According to rVV10, tetragonal C₂₄H₂₀Si (No. 114) (ε_biax = +1% in the (110) plane) (remark: doubtful: the cell isn't fully relaxed) has a volume of 9.6 Å³ per atom. In experiments on unstrained C24H20Si (P-421c), the volume is 10.29 Å³/atom (293 K, diffraction).
At the TM level, cubic HfNi₄Hg (No. 216) shows a volume of 13.1 Å³ per atom.